crystal & space group & system & method & remark & result & experimental value \\
\hline
tetragonal scandium barium bismuth oxide ScBa$_2$BiO$_6$ & #123 & +3% biaxial strain in the (001) plane & GGA-PBEsol & - & cell length a 4.337 angstrom; c 8.260 angstrom; volumetric mass density 6.676 g/cm3; mean nearest-neighbor separation 2.264 angstrom; distance from oxygen to the closest atom in its first coordination shell 2.047 angstrom; largest O–ligand distance in the first coordination shell 2.168 angstrom & - \\
trigonal ZrTiS$_2$Se$_2$ & #156 & -4.5% biaxial strain in the (0001) plane & PBE+D3(BJ) & - & strain along the (0001) plane normal 2.286 % & - \\
monoclinic vanadium platinum sulfide VPtS$_4$ & #10 & - & r2SCAN+rVV10 & - & D(E$_F$) 0.415 states/eV per atom; spin polarization ratio near the Fermi energy 65.75 %; largest atomic spin magnetic moment 1.336 μB & - \\
SnZnO2 & P4mm & - & LDA & - & calculated minimum direct band gap 1.812 eV & - \\
orthorhombic tungsten titanium oxide WTiO$_4$ & #65 & +1% uniaxial strain along [001] & GGA-PBE & - & density of electronic states g(E) within roughly 0.2 eV on either side of the Fermi level 0.603 states/eV per atom; strain energy E$_s$ 0.921 meV per atom; uniaxial stress (tension positive) 2.656 GPa & - \\
MgCdTe2 & P3m1 & - & PET-OMAD-S (machine-learned potential) & - & atomic volume 33.8 A^3/atom & - \\
cubic CsO$_4$Cl & - & - & PBE+D3(BJ) & - & atomic volume 20.9 A^3/atom & volume 21.01 Å³/atom (diffraction) \\
Cd3HgSe3Te & P3m1 & - & PET-OMAD-S (machine-learned potential) & - & incompressibility 48 GPa & - \\
orthorhombic SnHgSeTe & #25 & -2% uniaxial strain along [001] & GGA-PBEsol & - & density of electronic states g(E) within roughly 0.2 eV on either side of the Fermi level 0.225 states/eV per atom; Fermi-surface average of v$_F$ 7.066 10⁵ m/s; strain energy E$_s$ 1.082 meV per atom; uniaxial stress (tension positive) -0.704 GPa & - \\
tetragonal calcium strontium hafnium oxide CaSrHf$_2$O$_6$ & #123 & - & GGA-PBE & doubtful: it includes the strain energy of another functional's geometry & formation energy -3.37 eV/atom & - \\
orthorhombic Sn$_3$GeO$_8$ & #65 & - & WC & - & calculated E$_{gap}$ 0.51 eV & - \\
tetragonal gamma-lithium aluminium oxide & - & +1% biaxial strain in the (001) plane, other dimensions held & GGA-PBE & - & m$_h$* (harmonic average over directions) 2.485 m0 & - \\
Pb3HgVP4 & P-43m & at 8 GPa & SCAN & doubtful & density of electronic states g(E) within roughly 0.2 eV on either side of the Fermi level 0.453 states/eV per atom & - \\
orthorhombic In$_2$PAs & #40 & - & GGA-PBEsol & - & volumetric mass density 5.203 g/cm3; mean nearest-neighbor separation 2.567 angstrom; cell length a 8.468 angstrom; lattice parameter b 8.466 angstrom; c 11.95 angstrom & - \\
HgMg3S2Se2 & Pmm2 & - & r²SCAN & - & calculated minimum direct band gap 1.838 eV & - \\
monoclinic SiGe$_3$S$_8$ & #5 & - & SevenNet-l3i5 (machine-learned potential) & without LO-TO splitting & maximum zone-center phonon frequency (no LO-TO splitting) 519 1/cm & - \\
cubic Sr$_6$N$_2$BiP & #225 & - & GGA-PBE & without LO-TO splitting & maximum zone-center phonon frequency (no LO-TO splitting) 389 1/cm & - \\
RbO4Cl & F-43m & on the lattice of CsO4Cl & PBE+D3(BJ) & - & calculated minimum direct band gap 5.087 eV & - \\
hexagonal KCdCO$_3$F & #187 & - & PW91 & - & calculated minimum direct band gap 1.998 eV & optical gap 5.46 eV (powder, UV-vis diffuse reflectance) \\
Cu & Fm-3m & +1.6% uniaxial strain along [110], other dimensions held & PET-OMat-S (machine-learned potential) & - & strain energy E$_s$ 2.043 meV per atom; uniaxial stress (tension positive) 3.348 GPa & - \\
tetragonal Ti-Ta-Ru compound TiTaRu$_2$ & #123 & - & GGA-PBEsol & - & atomic volume 14.8 A^3/atom & - \\
rhombohedral sodium lithium fluoride Na$_4$LiF$_5$ & #166 & - & GGA-PBEsol & doubtful & m$_h$* (harmonic average over directions) 8.204 m0 & - \\
zeta phase FeZn$_{13}$ & - & +1% biaxial strain in the (001) plane & r²SCAN & - & largest Fe–ligand distance in the first coordination shell 2.573 angstrom & - \\
orthorhombic tin molybdenum oxide SnMoO$_5$ & #38 & - & LDA & doubtful & density of electronic states g(E) within roughly 0.2 eV on either side of the Fermi level 0.153 states/eV per atom & - \\
CGe4Si7 & Cm & - & GGA-PBEsol & - & formation energy 0.18 eV/atom & - \\
rhombohedral chromium tantalum carbide CrTaC$_2$ & #166 & - & LDA & - & density of electronic states g(E) within roughly 0.2 eV on either side of the Fermi level 0.694 states/eV per atom; Fermi-surface average of v$_F$ 2.859 10⁵ m/s; spin polarization ratio near the Fermi energy 33.25 %; largest atomic spin magnetic moment 1.445 μB & - \\
MnZnTe2 & P-4m2 & - & PET-OMat-S (machine-learned potential) & not the ground state & atomic volume 30.7 A^3/atom & - \\
ZnSiPBi & R3m & at 1.5 GPa & PBEsol+D3(BJ) & doubtful: the k-mesh, or the interpolation on it, may be too coarse & D(E$_F$) 0.625 states/eV per atom; Fermi-surface average of v$_F$ 5.220 10⁵ m/s & - \\
monoclinic gallium aluminum antimonide GaAlSb$_2$ & #6 & -0.8% uniaxial strain along [010] & GGA-PBEsol & - & m$_h$* (harmonic average over directions) 0.086 m0; strain energy E$_s$ 0.493 meV per atom; uniaxial stress (tension positive) -0.654 GPa & - \\
rhombohedral As$_2$FeGaO$_6$ & #146 & - & GGA-PBEsol & - & effective mass of electrons 2.23 m0 & - \\
rhombohedral Ga$_5$P$_4$As & #160 & - & AM05 & - & m$_h$* (harmonic average over directions) 0.192 m0 & - \\
rhombohedral lead cadmium selenide Pb$_6$CdSe$_7$ & #166 & - & r²SCAN & - & m$_h$* (harmonic average over directions) 0.165 m0 & - \\